[r2SCAN] tellurium dioxide (C2), -1.5% isotropic strain within the (100) plane (remark: without LO-TO splitting): top zone-centre optical mode = 790 cm^-1; vs expt.: unstrained TeO2 (alpha-TeO2 tetragonal, P41212): highest zone-centre phonon 784 cm⁻¹ (single crystal, polarized Raman)
[HSE06] ZnTl2SnP4 (I-42m): volume = 24.9 Å^3/atom